Fe2Cu2TeSeS2 [C2] was studied in PBEsol, where its energy of formation equals -0.2 eV per atom.
TaI3Br2 [P-1] was studied in r²SCAN+rVV10, where its density equals 5.55 g/cm³, its energy above competing phases equals 3 meV/atom and its cohesive energy equals 3.34 eV/atom.
Within PBE, LaAlO3 [I4/mcm] is found to have a density of 6.37 g/cm³, an energy above competing phases of -21 meV/atom and a cohesive energy of 6.68 eV/atom. Experiment gives LaAlO3 (perovskite, R-3c) a density of 6.532 g/cm³ (from unit-cell volume).
MgCsP [P4/nmm] (gap: HSE06, wavelength: 589, thickness: 500) was studied in r²SCAN+rVV10 with independent particles and HSE06's gap, where its electronic permittivity by independent particles equals 6.09.
Within r²SCAN+U, sodium ferrite (NaFeO2) [I-42d] is found to have a density of 3.42 g/cm³ and an energy above competing phases of 14 meV/atom. In the lab, NaFeO2 (phase not stated) shows a density of 4.05 g/cm³.
Within scattering in proportion to the density of states in r²SCAN with spin-orbit coupling, Sn4SrCs2 [P2_1/m] (temperature: 300, doping: 20) is found to have a Seebeck coefficient with 10²⁰ electrons per cm³ at 300 K, with scattering in proportion to the density of states of -129 μV/K and a Seebeck coefficient with 10²⁰ holes per cm³ at 300 K, with scattering in proportion to the density of states of 129 μV/K.
Within r2SCAN, ReZrSr2O6 [P2_1/c] is found to have a density of 6.93 g/cm³, an energy above competing phases of 34 meV/atom and a cohesive energy of 6.34 eV/atom.
Within r2SCAN, Bi2Au3Rb3 [R-3m] is found to have an energy of formation of -0.4 eV per atom.
Within r²SCAN+rVV10, LuWN3 [C2/c] is found to have a net moment of 0.0 μB per atom.
Within r²SCAN+U, bunsenite (nickel monoxide) is found to have a density of 6.78 g/cm³. As measured, NiO (Fm-3m) has a density of 6.67 g/cm³ (slightly nickel-deficient).
Mo2Cs3Cl9 [R3m] was studied in r²SCAN+U+rVV10, where its calculated least direct gap equals 3.61 eV.
Within r2SCAN, Mn2LuSi2 [I4/mmm] is found to have a net moment of 0.0 μB per atom.
BaCr2O4 [P21/m] was studied in r²SCAN+U, where its volume equals 13 Å³ per atom. When BaCr2O4 (Pmmn) is measured, the volume is 13.37 Å³/atom (diffraction).
Within G0W0 from HSE06, CrInO3 [R-3] (start: HSE06) is found to have a band gap by G0W0 from HSE06 of 3.89 eV, a least direct gap within one spin by G0W0 from HSE06 of 4.29 eV, a splitting of the conduction edge between the spins by G0W0 from HSE06 of 0.13 eV and a splitting of the valence edge between the spins by G0W0 from HSE06 of 1.64 eV.
Mn2BiSb [P63/mmc] was studied in r2SCAN, where its largest atomic moment equals 4.17 μB, its size of the spin polarisation at Fermi level equals 73 % and its lead of parallel spins over the best other order equals 76 meV per magnetic atom.
SbOSeCl7 [P1] was studied in r²SCAN+D4, where its net moment equals 0.0 μB per atom.
Na3V3O8 [P-3m1] was studied in r²SCAN+U, where its spin polarisation of a current along its best direction equals 0.0 %, its largest altermagnetic splitting equals 0.00 eV and its mean altermagnetic splitting equals 0.000 eV.
MnTi [Pm-3m] was studied in PBE, where its calculated band gap equals 0.0 eV.
Al2NiGeO6 [R3] was studied in r²SCAN+U, where its bulk modulus equals 238 GPa.
FeVO4 [C2221] was studied in r²SCAN+U, where its spin polarisation of a current along its best direction equals 0.0 %, its largest altermagnetic splitting equals 0.00 eV, its mean altermagnetic splitting equals 0.000 eV and its lead of the best altermagnetic order over the best other equals -2.5 meV per magnetic atom.
rubidium aluminium tungstate (RbAlW2O8) [P-3m1] was studied in DD-r²SCANH with spin-orbit coupling, where its calculated band gap equals 8.4 eV.
Sc3Cu3Sb4 [I-43d] was studied in HSE06, where its calculated band gap equals 0.6 eV.
GdAg2 [I4/mmm] was studied in r²SCAN+rVV10, where its bulk modulus equals 84 GPa.
Within PBE, Mg5Tb [P6/mmm] (no spin) is found to have a volume of 25 Å³ per atom.
Within PBE, PdRhLi2 [Fm-3m] is found to have an energy of formation of -0.2 eV per atom.
Within HSE06, RhNaRb2F6 [Fm-3m] is found to have a calculated band gap of 4.5 eV.
Within diffusion Monte Carlo on cohesion (with LDA's fixed nodes, against r²SCAN), caesium hexafluorozirconate (Cs2ZrF6) [P-3m1] is found to have a correction by diffusion Monte Carlo to the cohesive energy of 0.12 eV per atom.
MgZnTe2 [P-4m2] was studied in HSEsol, where its calculated band gap equals 2.6 eV.
Within r2SCAN, NiSc3C4 [Immm] is found to have a volume of 11 Å³ per atom.
calcium sulphate (CaSO4) [I-42m] was studied in PBE, where its density equals 2.88 g/cm³, its energy above competing phases equals 21 meV/atom and its cohesive energy equals 5.07 eV/atom. In the lab, CaSO4 (CaSO4 II (anhydrite), Cmcm) shows a density of 2.96 g/cm³. In the lab, CaSO4 (Cmcm) shows a cohesive energy of 2887.8 kJ/mol (298 K, enthalpy of atomisation at 298.15 K).
Mn3Tl2Se4 [C2/m] was studied in r2SCAN, where its density equals 6.27 g/cm³, its energy above competing phases equals 26 meV/atom and its cohesive energy equals 3.44 eV/atom.
BiBaF6 [P1] was studied in GW (G0W0 from HSE06), where its calculated band gap equals 4.8 eV.